Calculated properties

WC gives orthorhombic In₂La₃ (Immm) a density of states within about 0.2 eV of the Fermi energy of 0.951 states/eV per atom. optB88-vdW predicts that hexagonal Sn₃Ga₂Ba (P6/mmm) (remark: doubtful) has a density of states within about 0.2 eV of the Fermi energy of 0.439 states/eV per atom. PBEsol gives orthorhombic TiWSiGe₃ (Amm2) a density of states within about 0.2 eV of the Fermi energy of 0.386 states/eV per atom, a Hill shear modulus of 130.5 GPa, a Hill Young's modulus EH of 309.8 GPa, a polarization-averaged intraband plasma energy of 4.915 eV, a mean ρ0 × λ over crystal directions of 13.37 10⁻¹⁶ Ω m² and a Voigt-Reuss-Hill Poisson ratio ν_VRH of 0.187. Experimentally, unstrained Fe3Ge (Pm-3m) has an ordered moment of 2.2 μB (for Fe, by magnetisation measurements). PBEsol+SOC gives cubic Fe₃Ge (Fm3̄m) (+2.4% [111] uniaxial strain, lateral dimensions fixed) a density of states within about 0.2 eV of the Fermi energy of 0.899 states/eV per atom, a maximum site-projected spin moment of 2.541 μB and a max. abs. orbital moment on a single atom of 0.052 μB. HISS gives tetragonal Cu₃Ni (I4/mmm) a density of states within about 0.2 eV of the Fermi energy of 0.244 states/eV per atom and an average Fermi velocity of 10.19 10⁵ m/s. HSE06 predicts that cubic SnCu₂Mg (Fm3̄m) has a density of states within about 0.2 eV of the Fermi energy of 0.211 states/eV per atom and an average Fermi velocity of 9.915 10⁵ m/s. r2SCAN gives cubic SnZn₂ (Fm3̄m) a density of states within about 0.2 eV of the Fermi energy of 0.240 states/eV per atom and an average Fermi velocity of 11.77 10⁵ m/s. r2SCAN gives Cu7Al (P-6m2) (remark: doubtful) a density of states within about 0.2 eV of the Fermi energy of 0.225 states/eV per atom. r2SCAN+SOC gives Sr2Li2CoO2S2 (I4/mmm) a density of states within about 0.2 eV of the Fermi energy of 0.310 states/eV per atom, a maximum site-projected spin moment of 2.043 μB and a max. abs. orbital moment on a single atom of 0.092 μB. WC predicts that cubic AlLu₃ (Pm3̄m) (in the La₃Al lattice) has a density of states within about 0.2 eV of the Fermi energy of 1.008 states/eV per atom and an average Fermi velocity of 3.484 10⁵ m/s. rVV10 gives Hg2Ga2S3Se (Cm) (on the lattice of In2Ga2S3Se) a density of states within about 0.2 eV of the Fermi energy of 0.510 states/eV per atom. PBEsol gives rhombohedral Zn₂PdSr (R3m) a density of states within about 0.2 eV of the Fermi energy of 0.469 states/eV per atom, an average Fermi velocity of 6.688 10⁵ m/s, a Hill shear modulus of 22.52 GPa, a Hill Young's modulus EH of 59.40 GPa, an elastic stiffness coefficient c11 of 122.3 GPa and an elastic stiffness coefficient c12 of 62.85 GPa. PBEsol+SOC gives Na2Pd3 (Immm) a density of states within about 0.2 eV of the Fermi energy of 0.559 states/eV per atom. rSCAN gives rhombohedral AlNi₂Ca (R3̄m) a density of states within about 0.2 eV of the Fermi energy of 0.576 states/eV per atom and an average Fermi velocity of 4.788 10⁵ m/s. LDA+U gives cubic FeZrCa₂O₆ (Fm3̄m) (in the Ba₂ZrFeO₆ lattice) a density of states within about 0.2 eV of the Fermi energy of 0.241 states/eV per atom, a spin polarization near the Fermi level of 55.79 % and a maximum site-projected spin moment of 3.820 μB. LDA+SOC predicts that FeNiP (P-62m) has a density of states within about 0.2 eV of the Fermi energy of 0.708 states/eV per atom, a maximum site-projected spin moment of 1.297 μB and a max. abs. orbital moment on a single atom of 0.035 μB.